Computed values

Within r²SCAN+rVV10, Zn substituting for Cu (next to 8 Cu and 4 Pt) in Pt2AuCu5 in I4/mmm (1 in 20) is found to have an energy of substitution of -0.7 eV.
Within PBEsol0, Cu₃Nb₂O₈ in P1̄, No. 2 (remark: not the ground state) is found to have a computed HOMO-LUMO energy gap ΔE_HL of 3.511 eV and a maximum spin magnetic moment on a single atom of 0.754 Bohr magnetons. Experimentally, it has an ordered moment of 0.89 μB (for Cu, the larger of two copper sites' moments, at 1.6 K, by neutron diffraction, on a powder).
Within optB86b-vdW, a neutral Cl vacancy (site 1 of 6) in FrBrCl3 in P1 (30-atom cell) is found to have a total magnetization of the cell of 1 Bohr magnetons and a maximum spin magnetic moment on a single atom of 0.412 Bohr magnetons.
Within GGA-PBEsol, the (001) facet of gadolinium(III) telluride in Pnma, No. 62 (film thickness 11.6 Å) is found to have a valence band maximum below the vacuum level of 4.5 eV.
AgAu₂Sn in Cmc2₁, No. 36 was studied in AM05 (remark: doubtful: it includes the strain energy of another functional's geometry), where its ΔH_f equals 0.0 eV atom⁻¹.
Within r2SCAN meta-GGA, the (100) surface of Sr2AlBiO6 in I4/m (5.6 Å film) is found to have a CBM depth below vacuum of 4.0 eV.
Within GGA-PBEsol, a (110)-oriented slab of CuAu₅Sn₄ (≈12 Å thick, Sn → In substitution at the outermost Sn sites) is found to have a work function Φ of 4.4 eV.
Neutral antisite La on the Fe sublattice (site 2 of 2) in CaLa₃Fe₄O₁₂ in Pm, No. 6 (40-site supercell) was studied in GGA-PBEsol, where its N(E) within ~0.4 eV of E_F equals 0.390 states/eV per atom, its electron spin polarization in an energy window around E_F equals -77.56 %, its total magnetization of the cell equals 20.71 Bohr magnetons and its maximum spin magnetic moment on a single atom equals 3.300 Bohr magnetons.
Within r²SCAN+D3(BJ), a neutral Te-on-Hg antisite (4-fold site) in Hg2TeBr3 in P21/c (24-atom cell, from the pure elements) is found to have a formation energy of 1.4 eV.
Within SG4, the (010) facet of Ti₆MoCo₅ in Cmmm, No. 65 (film thickness 18.8 Å) (remark: doubtful: it includes the strain energy of another functional's geometry) is found to have a surface energy of 2.3 J/m2.
Within AK13, Sc₂MnTeO₈ in Cmmm, No. 65 is found to have a maximum spin magnetic moment on a single atom of 2.999 Bohr magnetons.
PdPt₃Ni₆ in Pm, No. 6 was studied in GGA-PBEsol, where its atomic volume equals 12 Å³ per atom.
The (110) facet of V₃Cr₂Ru in P4/mmm, No. 123 (film thickness 4.1 Å) was studied in r2SCAN meta-GGA, where its surface energy equals 3.2 J/m2.
Sb16TeSe5 in P2/m was studied in r²SCAN+rVV10, where its theoretical density equals 6.283 g/cc, its avg. NN distance r_NN equals 2.894 Å, its lattice constant a equals 7.313 Å, its cell length b equals 4.240 Å, its lattice constant c equals 21.19 Å and its ∠(a, c) of the conventional cell equals 96.44 degrees.
Ta₃NbNi₂Si₄ in Cm, No. 8 was studied in RPA@r²SCAN, where its ΔH_f equals -0.6 eV atom⁻¹.
Within HSE06 hybrid DFT, a neutral F vacancy in elpasolite Cs2NaBiF6 in Fm-3m (30-atom cell) is found to have a computed widest gap in the density of states around E_F of 2.914 eV, a computed HOMO-LUMO energy gap ΔE_HL of 1.271 eV, a total magnetization of the cell of 1 Bohr magnetons and a maximum spin magnetic moment on a single atom of 0.369 Bohr magnetons.